Computed values

At the DFT-r2SCAN level, RaAlBO<sub>3</sub>F<sub>2</sub> (#190) shows a formation energy of -3.4 eV per atom.

According to HSEsol, CdBe4Te5 (I-4m2) has a formation energy of -0.5 eV per atom.

At the DFT-r2SCAN level, ZnLa<sub>2</sub>O<sub>4</sub> (#62) shows a formation energy of -3.1 eV per atom.

According to DFT-r2SCAN, Rh<sub>6</sub>Ti<sub>2</sub>B (#225) has a formation energy of -0.7 eV per atom.

At the DFT-r2SCAN level, FeMgO<sub>4</sub> (#63) shows a formation energy of -1.6 eV per atom.

At the DFT-r2SCAN level, Gd2S3-type scandium(III) oxide (NM calculation) shows a formation energy of -3.7 eV per atom. Experiment gives Sc2O3 (Ia-3) a formation enthalpy of -1908 kJ/mol (298 K, Kubaschewski thermochemical tables).

At the DFT-r2SCAN level, Al<sub>4</sub>Cu<sub>2</sub>Li<sub>3</sub> (#164) shows a formation energy of -0.2 eV per atom.

At the DFT-r2SCAN level, SnHfSi<sub>4</sub>O<sub>12</sub> (#15) shows a formation energy of -2.9 eV per atom.

According to DFT-r2SCAN, Y2RhSi2 (C2/m) has a formation energy of -1.0 eV per atom.

At the r2SCAN+rVV10 level, BiLaSb (#64) shows a formation energy of -1.0 eV per atom.

At the DFT-r2SCAN level, Cu<sub>6</sub>LaCa<sub>2</sub> (#191) shows a formation energy of -0.1 eV per atom.

At the r2SCAN+rVV10 level, V<sub>2</sub>MgO<sub>5</sub> (#63) shows a formation energy of -2.8 eV per atom.

At the DFT-PBEsol level, In<sub>4</sub>HfC<sub>4</sub> (#164) shows a formation energy of 0.7 eV per atom.

At the r2SCAN+rVV10 level, In<sub>5</sub>AgTe<sub>4</sub>S<sub>4</sub> (#111) shows a formation energy of -0.5 eV per atom.

According to r2SCAN+rVV10, GaIn<sub>3</sub>P<sub>4</sub> (#215) has a formation energy of -0.4 eV per atom.

At the DFT-r2SCAN level, Y<sub>3</sub>Te<sub>4</sub> (#65) shows a formation energy of -1.7 eV per atom.